DFT results

DFT (PBEsol) gives TaV4W in F-43m an average DOS within approximately ±0.2 eV of the Fermi level of 0.374 states/eV per atom, a Voigt–Reuss–Hill shear modulus of 93.13 GPa, a Young's modulus (Voigt–Reuss–Hill average) of 246.6 GPa, a C11 of 357.4 GPa, a C12 of 171.8 GPa and a C44 of 93.37 GPa.
DFT (PBEsol) predicts that Zr3NbN4 in Pm-3m has an average DOS within approximately ±0.2 eV of the Fermi level of 0.398 states/eV per atom, a Voigt–Reuss–Hill shear modulus of 159.5 GPa, a Young's modulus (Voigt–Reuss–Hill average) of 402.9 GPa, a C11 of 642.4 GPa, a C12 of 104.2 GPa and a C44 of 110.8 GPa.
DFT-LDA predicts that Ti2CuNi3Al2 in P-4m2 has an average DOS within approximately ±0.2 eV of the Fermi level of 0.705 states/eV per atom.
r2SCAN meta-GGA predicts that TaAu3Zn2 in P4/mmm (on the lattice of TaCu3Zn2) has an average DOS within approximately ±0.2 eV of the Fermi level of 0.311 states/eV per atom, an isotropically averaged Drude plasma energy of 7.638 eV, an ab-plane unscreened plasma frequency of 8.541 eV, a ħω_p,c of 5.398 eV, a directionally averaged resistivity–mean free path product of 8.685 10⁻¹⁶ Ω m² and a resistivity–mean free path product in the basal plane of 6.947 10⁻¹⁶ Ω m².
DFT-LDA gives Ti2NiAu in P4mm an average DOS within approximately ±0.2 eV of the Fermi level of 0.771 states/eV per atom and an avg. Fermi velocity vF of 2.867 10⁵ m/s.
BEEF-vdW gives VTaGe4 in C2/m an average DOS within approximately ±0.2 eV of the Fermi level of 0.376 states/eV per atom.
HISS predicts that PtCd3 in Pmmm (lattice fixed to that of PtAu3) has an average DOS within approximately ±0.2 eV of the Fermi level of 0.229 states/eV per atom and an avg. Fermi velocity vF of 13.05 10⁵ m/s.
DFT (PBEsol) predicts that body-centered cubic Mo (under uniaxial strain of +1% in the [110] direction, other dimensions fixed) has an average DOS within approximately ±0.2 eV of the Fermi level of 0.622 states/eV per atom, an avg. Fermi velocity vF of 7.967 10⁵ m/s, an isotropically averaged Drude plasma energy of 8.707 eV, a directionally averaged resistivity–mean free path product of 5.998 10⁻¹⁶ Ω m², an energy difference ΔE with respect to the unstrained lattice of 2.209 meV per atom and a uniaxial stress (+ tensile, − compressive) of 4.435 GPa. Experiment gives Mo (Im-3m) a product of resistivity and mean free path of 6.2 10⁻¹⁶ Ω m² (film, 295 K, by Fuchs' model, Fuchs-Sondheimer fit of resistivity against thickness). Experiment gives unstrained Mo (Im-3m) a plasma energy of 7.5 eV.
LAK gives ordered ZrS1.5Te0.5 in P3m1 ((0001) in-plane biaxial strain of -0.5%) an average DOS within approximately ±0.2 eV of the Fermi level of 0.206 states/eV per atom.
MS2 gives W3Ir5 in Amm2 an average DOS within approximately ±0.2 eV of the Fermi level of 0.549 states/eV per atom.
r2SCAN meta-GGA gives Ni5GeSn in P4/mmm an average DOS within approximately ±0.2 eV of the Fermi level of 0.512 states/eV per atom.
DFT (PBEsol) gives PdSb2 in Pnnm an average DOS within approximately ±0.2 eV of the Fermi level of 0.382 states/eV per atom, a Voigt–Reuss–Hill shear modulus of 33.74 GPa, a Young's modulus (Voigt–Reuss–Hill average) of 90.82 GPa, an isotropic Poisson ratio (VRH) of 0.346, a polycrystalline longitudinal elastic wave velocity vl of 4.155 km/s and a shear sound speed (polycrystalline) of 2.017 km/s.
HSE06 hybrid DFT predicts that TaPd2Zn in P4/mmm has an average DOS within approximately ±0.2 eV of the Fermi level of 0.381 states/eV per atom, a Voigt–Reuss–Hill shear modulus of 75.78 GPa, a Young's modulus (Voigt–Reuss–Hill average) of 199.2 GPa, a C11 of 305.4 GPa, a C12 of 99.00 GPa and a C13 of 143.3 GPa.
HISS gives Hf2WAl3 in R-3m an average DOS within approximately ±0.2 eV of the Fermi level of 0.408 states/eV per atom, a Voigt–Reuss–Hill shear modulus of 114.7 GPa, a Young's modulus (Voigt–Reuss–Hill average) of 278.0 GPa, a C11 of 296.2 GPa, a C12 of 83.73 GPa and a C13 of 95.27 GPa.
HSEsol+SOC gives La2GaSn2Ge in P-6m2 an average DOS within approximately ±0.2 eV of the Fermi level of 0.416 states/eV per atom.
HISS predicts that MnGaGe in P4/nmm (under biaxial strain of -3.6% in the (100) plane, other dimensions fixed) has an average DOS within approximately ±0.2 eV of the Fermi level of 0.210 states/eV per atom, a spin polarisation near the Fermi level of -1.74 % and a largest atomic spin magnetic moment of 4.051 Bohr magnetons. When unstrained MnGaGe (Cu2Sb type, P4/nmm) is measured, the ordered moment is 1.66 μB (for Mn, M(I) site).